Task: estimate the HSE06@PBE result for rock-salt MgO (under biaxial strain of +0.8% in the (001) plane).
Answer: calculated energy gap 6.38 eV
In experiments on unstrained MgO (Fm-3m), the band gap is 7.8 eV (direct).

Q: What does DFT (r2SCAN) give for Ag1 Cr2 Cu1 O4 (C2/m) (+6.75% [100]/[010] shear strain) (remark: doubtful)?
A: The calculated energy gap is 1.48 eV.

Q: What does DFT (r2SCAN) give for Cl3 Cs1 Sr1 (Cmcm) (under biaxial strain of +1.5% in the (100) plane)?
A: The calculated energy gap is 6.00 eV.

Q: What does HSE06@PBE give for Ag1 Bi1 O2 (C2/m) (uniaxial [001] strain of +1.2%)?
A: The calculated energy gap is 2.28 eV.

Task: estimate the DFT (PBE) result for O2 Pd1 Zn1 (Pmna) (under biaxial strain of +2% in the (010) plane).
Answer: calculated energy gap 0.90 eV

Task: estimate the DFT (PBE) result for ZnSnP2 (I-42d) (on the lattice of ZnSnAs2) (remark: doubtful: the gap is so narrow that the bands may be crossed or inverted).
Answer: calculated energy gap 0.10 eV
In the lab, unstrained ZnSnP2 (chalcopyrite, I-42d) shows a band gap of 1.64 eV (photoelectrochemical measurement).

Q: What does HSE03 give for Hg6 S3 Se2 Te1 (P3m1)?
A: The calculated energy gap is 0.00 eV.

Q: What does revTPSS give for Cd1 Hg2 S5 Zn2 (Imm2)?
A: The calculated energy gap is 0.70 eV.

Q: What does PBE0@PBE give for 1T-SnSe₂?
A: The calculated energy gap is 1.54 eV.
When it is measured, the band gap is 1.0 eV (1T layered hexagonal (trigonal), optical absorption).

Q: What does DFT-LDA give for LaAuAl3 (I4mm) (at 6 GPa)?
A: The calculated energy gap is 0.00 eV.
When LaAuAl3 (I4mm) at ambient pressure is measured, the band gap is 0 eV (a metal, no gap).

Q: What does HSE06@PBE give for Ca2BiTaO6 (I4/m)?
A: The calculated energy gap is 3.62 eV.

Task: estimate the PBEsol0 result for As5 Ga3 In3 P1 (Pmm2) (uniaxial [001] strain of +1.5%).
Answer: calculated energy gap 1.45 eV

Task: estimate the B3LYP result for B1 Ga1 N3 Sc1 (P3m1) (in the unit cell of GaAlBN₃).
Answer: calculated energy gap 4.35 eV

Task: estimate the HSE03 result for elpasolite (K₂NaAlF₆) (biaxially strained by +2% in the (111) plane, cell otherwise fixed).
Answer: calculated energy gap 8.81 eV

Q: What does PW91 give for a 2D sheet of In1 Se1 (biaxial in-plane strain ε = +1.5%)?
A: The calculated energy gap is 1.41 eV.

Task: estimate the DFT (PBE) result for a 2D sheet of S1 Se5 W3 (biaxial in-plane strain ε = +2%).
Answer: calculated energy gap 1.37 eV